Simulation summary

dicalcium nitride in R-3m, no. 166
functional: rev-vdW-DF2
magnetic moment per atom: 0.00 μB per atom

thiospinel Ni2CoS4 in Fd-3m
functional: r2SCAN
magnetic moment per atom: 0.10 μB per atom

L21 Fe2TiSi
functional: r2SCAN+rVV10
magnetic moment per atom: 0.00 μB per atom

Ti3Os2Zn in P4/mmm, no. 123
functional: r2SCAN
magnetic moment per atom: 0.00 μB per atom

ScTiAs in P4/nmm
functional: r2SCAN
remark: the magnetic order is undecided
magnetic moment per atom: 0.00 μB per atom

Fe5SiB2 in I4/mcm, no. 140
functional: r2SCAN
magnetic moment per atom: 1.41 μB per atom
lab value: saturation moment per atom = 1.169 μB (tetragonal Cr5B3-type, powder, 10 K, M(H) magnetisation)

Ho6ScSe8 in Fm-3m
functional: r2SCAN
remark: 4f moments left out
magnetic moment per atom: 0.00 μB per atom

Na2NbO2(AsO4) in C2/c, no. 15
functional: r2SCANh
magnetic moment per atom: 0.00 μB per atom